Calculated properties

mBEEF predicts that InB3P2Sb2 [P-4m2] has a volume of 17.9 A^3/atom. HSE06 hybrid DFT predicts that Nb10CoRh [C2/m] (+3% biaxial strain in the (100) plane) has a volume of 17.2 A^3/atom. r2SCAN meta-GGA predicts that In4Al2PSb5 [P3m1] (-1.5% biaxial strain in the (0001) plane) has a volume of 30.9 A^3/atom. PET-OMat-S (machine-learned potential) gives NiAg5 [Cmmm] a volume of 16.6 A^3/atom. PET-MAD-S 1.6 (machine-learned potential) gives GaZnAuSe3 [#8] a volume of 24.0 A^3/atom. HSE06 hybrid DFT predicts that WZn2CaO6 [#146] has a volume of 12.0 A^3/atom. PBEsol+D3(BJ) predicts that InAlO3 [R3m] (+0.5% uniaxial strain along [11-20]) has a volume of 10.9 A^3/atom. SevenNet-0 (machine-learned potential) predicts that FeLuBa2O6 [#225] (remark: not the ground state) has a volume of 14.0 A^3/atom. PET-OMAD-S (machine-learned potential) predicts that 15R-ZnS [#160] ((0001) plane strained biaxially by -0.8%) has a volume of 19.0 A^3/atom. Experiment gives unstrained ZnS (15-layer polytype, R3m) a volume of 19.85 Å³/atom (diffraction). mBEEF predicts that SnTiBa2S6 [#225] has a volume of 24.1 A^3/atom. SG4 gives GaAl4N5 [Imm2] (+1% uniaxial strain along [100]) a volume of 10.6 A^3/atom. DFT (PBEsol) gives Zn2MgO3 [#71] a volume of 9.6 A^3/atom.